First-principles data

Compound; Symmetry; Case; Theory; Theoretical Eg [eV]; experiment
monoclinic ordered Cs₀.₅K₀.₅PO₂; C2, no. 5; -; r²SCANh; 3.89; -
monoclinic YNbO₄; P2/c, no. 13; -; HSEsol+SOC; 4.93; YNbO4 (monoclinic fergusonite, C2/c): band gap 4.55 eV (powder, UV-vis diffuse reflectance)
orthorhombic Cu₃Ni; Pmm2, no. 25; on the lattice of Cu3Al; HSEsol; 0.00; unstrained Cu0.75Ni0.25 (alloy, Fm-3m): band gap 0 eV (metallic, no gap)
rhombohedral NaLi₂Ag₃C₆; R32, no. 155; -; MGGAC; 1.92; -